DFT results

According to BEEF-vdW, AuTeI (#14) has a volume of 38 Å³ per atom. In the lab, it shows a volume of 32.36 Å³/atom (diffraction).
At the DFT (LDA) level, Fe₂MnGa (#225) shows a spin moment of Fe of 0.00 μB and a spin moment of Mn of 2.07 μB.